DFT results

According to HSE12s, Ge1 La1 Zr1 in Fmmm has an average DOS within approximately ±0.4 eV of the Fermi level of 1.114 states/eV per atom.

According to HSE06, Al1 Si1 Sr1 in I4_1md (remark: doubtful: it includes the strain energy of another functional's geometry) has a ΔHf of -0.4 eV atom⁻¹.

At the AM05 level, Mg5 Ti3 in I4/mmm shows a calculated band gap of 0.0 eV.

At the HSE12s level, CsCl-type CoSi in Pm-3m (+0.5% uniaxial strain along [001]) shows a mean atomic volume of 11 Å³ per atom.

At the r²SCAN+rVV10+SOC level, C49 hafnium disilicide shows a mean atomic volume of 16 Å³ per atom. Measurements on it find a volume of 16.23 Å³/atom (diffraction).

At the PBE0 level, Cd1 Cu2 Ge1 Se2 Te2 in C2 shows a mean atomic volume of 26 Å³ per atom.

According to PET-OMat-S (machine-learned potential), Al4 Pt1 Rh2 in Cmmm has a mean atomic volume of 15 Å³ per atom.

At the PBEsol level, Bi1 Hg4 Sb7 in P3m1 shows a ΔHf of 0.0 eV atom⁻¹.

At the OFR2 level, B2 P1 Sb1 in R3m (at 4 GPa) shows a mean atomic volume of 14 Å³ per atom.

At the PET-OMat-S (machine-learned potential) level, Cu1 Hf1 Si2 in P4/nmm shows a mean atomic volume of 15 Å³ per atom.

According to r2SCAN, Ag1 Au1 Ca2 in Fm-3m has an electrical resistivity at 300 K of 12 μΩ cm.

At the HSE06+D3(BJ) level, S2 Se4 Sn2 Zr1 in C2/m (at 2 GPa) shows a calculated band gap of 0.7 eV.